First-principles data

[GGA-PBE] trigonal YAl2Ge2 in P-3m1: ρ = 4.54 g/cm³, signed distance to the hull of all other phases (positive above) = -19 meV per atom, atomization energy per atom = 4.13 eV/atom, DOS at the Fermi level = 0.30 per eV per atom
[vdW-DF3-opt2] rhombohedral NaAs4O6Br in R3m: volume = 17.7 Å3/atom; vs expt.: NaAs4O6Br (Pnma): volume 16.65 Å³/atom (diffraction)
[r2SCAN+rVV10] AcS in Fm-3m: formation energy per atom = -2.33 eV/atom
[VASP (LDA)] Hg primary knock-on atom in GaP strained by −1.72%: threshold displacement energy = 11.4 eV, threshold electron beam energy for displacement damage = 641 keV, E_f(FP) = 5.01 eV, pair relaxation volume ΔV_rel = -6.63 Å3